DFT results

Crystal & Space group & Functional & Mean atomic volume [A^3/atom] & expt. \\
\hline
ErCuAs$_2$ & P4/nmm, no. 129 & DFT-r2SCAN & 18.2 & volume 18.30 Å³/atom (293 K, diffraction) \\